* hexagonal NaLiS₂ in P6₃/mmc: DFT-PBE elastic modulus C44 -2.23 GPa
* WS2 in P63/mmc, -2.4% biaxial strain in the (0001) plane: PBE+D3(BJ) unit-cell edge length a 3.077 Å, c lattice constant 12.22 Å, ρ_calc 8.215 g/cc, mean nearest-neighbour distance 2.393 Å, shortest bond length from S to its first coordination sphere 2.393 Å, largest S–ligand distance in the first coordination shell 2.393 Å [measured: unstrained WS2 (P63/mmc): density = 7.4 g/cm³; unstrained WS2 (tungstenite, P63/mmc): a = 3.18 Å]
* Ni3SO6 in R3, spins alternating (10-10) planes: optB88-vdW (remark: doubtful: it includes the strain energy of another functional's geometry) total energy minus that of the run with ferromagnetic starting moments -33.19 meV per Ni atom
* tetragonal Ca₂MoFeSi₂ in P4̄m2, 6 GPa: r2SCAN+rVV10 D(E) averaged from about 0.2 eV below to about 0.2 eV above E_F 0.489 states/eV per atom, spin polarisation of the electronic states near the Fermi level 47.78 %, maximum spin magnetic moment on a single atom 2.528 μ_B
* chalcopyrite CuGaSe₂ in I4̄2d, (001)-plane biaxial strain: -0.8%: DFT-PBEsol lowest optical-branch frequency at the BZ center (negative for an imaginary mode) 64.18 cm^-1
* hexagonal MgEu₅Sb₃ in P6₃/mcm: PBE+U net magnetic moment μ 4.0 μB/atom
* cubic Ni₃Zn in Pm3̄m: DFT-PBEsol net magnetic moment μ 0.3 μB/atom
* GaAlO3 in Cm, +0.8% biaxial strain in the (001) plane: HSE06@PBE calculated E_g^dir 4.752 eV [measured: GaAlO3 (alloy, R-3c): band gap = 6.45 eV (film, XPS energy-loss onset)]
* trigonal ZrSi₅C₃Ge₃ in P3m1: PET-MAD-S 1.6 (machine-learned potential) lowest optical-branch frequency at the BZ center (negative for an imaginary mode) -49.65 cm^-1
* B2 IrAl in Pm-3m: DFT-PBE V/N 14 Å³ per atom
* monoclinic Al₅InSb₄As₂ in Cm: PET-OMat-S (machine-learned potential) Voigt–Reuss–Hill shear modulus 28.97 GPa, Young's modulus (Voigt–Reuss–Hill average) 73.05 GPa, Hill-averaged Poisson ratio 0.261, empirically estimated Vickers hardness 4.374 GPa, isotropic aggregate V_P 4.584 km s⁻¹, v_t (polycrystal) 2.607 km s⁻¹
* triclinic Ag₂MgHgAs₂S₆ in P1: DFT (r2SCAN) unit-cell edge length a 6.555 Å, unit-cell parameter b 6.573 Å, c lattice constant 7.762 Å, ρ_calc 4.872 g/cc, mean nearest-neighbour distance 2.348 Å, shortest bond length from S to its first coordination sphere 2.238 Å